With HSE06@PBE, we obtain for wurtzite zinc monoselenide in P6_3mc, no. 186 (at 0.5 GPa) a calculated lowest direct bandgap of 2.464 eV. As measured, ZnSe (wurtzite, P63mc) at ambient pressure has a band gap of 2.8 eV (0 K, direct).

Calculations on 2H-stannic sulfide in P-3m1, no. 164 (+1.5% biaxial strain in the (0001) plane, other dimensions held) with r2SCAN+rVV10 yield a calculated lowest direct bandgap of 2.069 eV. Measurements on unstrained SnS2 (CdI2 type, P-3m1) find a smallest direct gap of 2.88 eV (single crystal, forbidden direct transitions, optical absorption).

Calculations on cubic tripotassium bismuthide (at 0.5 GPa) with r2SCAN yield a calculated lowest direct bandgap of 0.841 eV.

Calculations on wurtzite zinc telluride (-1.2% biaxial strain in the (0001) plane) with HSE06@PBE yield a calculated lowest direct bandgap of 2.262 eV. In the lab, ZnTe (P63mc) shows a band gap of 2.3 eV (nanostructure, micro-photoluminescence of single nanowires at room temperature).

Calculations on rock salt barium monotelluride with PBEsol yield a calculated lowest direct bandgap of 1.788 eV.

With GW (G0W0 from PBE), we obtain for zinc blende aluminium antimonide (+1.5% biaxial strain in the (001) plane) a calculated lowest direct bandgap of 2.056 eV. When unstrained AlSb (F-43m) is measured, the smallest direct gap is 2.3 eV.

With PW91+SOC, we obtain for beryllium telluride (BeTe) in F-43m, no. 216 (+0.8% biaxial strain in the (001) plane) a calculated lowest direct bandgap of 3.296 eV. Experiment gives unstrained BeTe (F-43m) a smallest direct gap of 4.1 eV (298 K).

Calculations on CdAs2 in I4122 with r2SCAN+rVV10 yield a calculated lowest direct bandgap of 1.130 eV.

Calculations on sphalerite-type cadmium(II) telluride (+1.5% biaxial strain in the (001) plane) with GW (G0W0 from PBE) yield a calculated lowest direct bandgap of 1.272 eV. As measured, unstrained CdTe (F-43m) has a band gap of 1.45 eV (bulk).

With PBE0, we obtain for VTl3Se4 in I-43m, no. 217 a calculated lowest direct bandgap of 3.097 eV.

With HSE06, we obtain for Al2PAs in P3m1, no. 156 (+1.2% biaxial strain in the (11-20) plane) a calculated lowest direct bandgap of 2.655 eV.

With GW (G0W0 from PBE), we obtain for GaBNP in P3m1 (+1.2% biaxial strain in the (0001) plane) a calculated lowest direct bandgap of 1.458 eV.

Calculations on SiGe in P-6m2, no. 187 with r2SCAN yield a calculated lowest direct bandgap of 0.816 eV.

With HSE06@PBE, we obtain for PbCl2 in Fm-3m a calculated lowest direct bandgap of 5.195 eV. In the lab, PbCl2 (Pnma) shows a band gap of 4.86 eV (probably a direct gap, at an unstated temperature, from optical spectra, on microcrystals embedded in NaCl).

With HSE06@PBE, we obtain for GaAl2Sb2As in I-4m2 a calculated lowest direct bandgap of 1.077 eV.

Calculations on lanthanum scandium oxide (LaScO3) in P-6m2, no. 187 (at 6 GPa) with GW (G0W0 from PBE) yield a calculated lowest direct bandgap of 3.428 eV. In the lab, LaScO3 (Pnma) at ambient pressure shows a band gap of 6.0 eV (onset of optical conductivity).

With PBEsol, we obtain for GaBP2 in P3m1, no. 156 (at 3 GPa) a calculated lowest direct bandgap of 1.048 eV.

Calculations on zinc blende mercury(II) selenide in F-43m, no. 216 (at 2 GPa) with PBE0 (remark: doubtful: the k-mesh, or the interpolation on it, may be too coarse) yield a calculated lowest direct bandgap of 0.544 eV. In the lab, HgSe (F-43m) at ambient pressure shows a band gap of 0.0 eV (zero-gap material).

With LDA, we obtain for antifluorite dilithium oxide (at 2.5 GPa) a calculated lowest direct bandgap of 5.619 eV.

Calculations on lanthanum oxide chloride (LaOCl) in P4/nmm, no. 129 with HSE06@PBE yield a calculated lowest direct bandgap of 6.183 eV.

Calculations on magnesium methanide (Mg2C) in Fm-3m, no. 225 with PBE0@PBE yield a calculated lowest direct bandgap of 2.827 eV.

Calculations on LiH in Fm-3m with HSE06@PBE yield a calculated lowest direct bandgap of 3.970 eV.

With HSE06, we obtain for antifluorite diberyllium carbide a calculated lowest direct bandgap of 5.163 eV.

With PBEsol, we obtain for cubic antiperovskite Na3OI a calculated lowest direct bandgap of 2.073 eV.

Calculations on rock salt lead monoselenide in Fm-3m, no. 225 with SCAN yield a calculated lowest direct bandgap of 0.568 eV. Experiment gives it a smallest direct gap of 0.29 eV (rocksalt, 300 K, direct).

With SCAN, we obtain for O3-NaRhO2 in R-3m a calculated lowest direct bandgap of 2.078 eV. When it is measured, the band gap is 1.8 eV (298 K, UV-vis diffuse reflectance).

Calculations on half-Heusler PtHfGe (+2.4% uniaxial strain along [001], other dimensions held) with PBEsol (remark: doubtful) yield a calculated lowest direct bandgap of 1.014 eV.

With LAK, we obtain for perovskite potassium tantalum oxide (at 5 GPa) a calculated lowest direct bandgap of 3.548 eV. Experimentally, KTaO3 (Pm-3m) at ambient pressure has a smallest direct gap of 4.15 eV (295 K, spectroscopic ellipsometry).

With GW (G0W0 from PBE), we obtain for B20 iron monosilicide (at 4 GPa) (remark: doubtful) a calculated lowest direct bandgap of 0.181 eV. As measured, FeSi (P213) at ambient pressure has a smallest direct gap of 0.08 eV (single crystal, 4.2 K, infrared reflectivity and THz spectroscopy).

With HSE06@PBE, we obtain for spinel cadmium aluminum oxide a calculated lowest direct bandgap of 4.407 eV.

With GW (G0W0 from PBE), we obtain for antifluorite dilithium sulfide (-3% uniaxial strain along [111], other dimensions held) a calculated lowest direct bandgap of 6.202 eV.

With GW (G0W0 from PBE), we obtain for cubic perovskite CsCdF3 in Pm-3m a calculated lowest direct bandgap of 7.435 eV.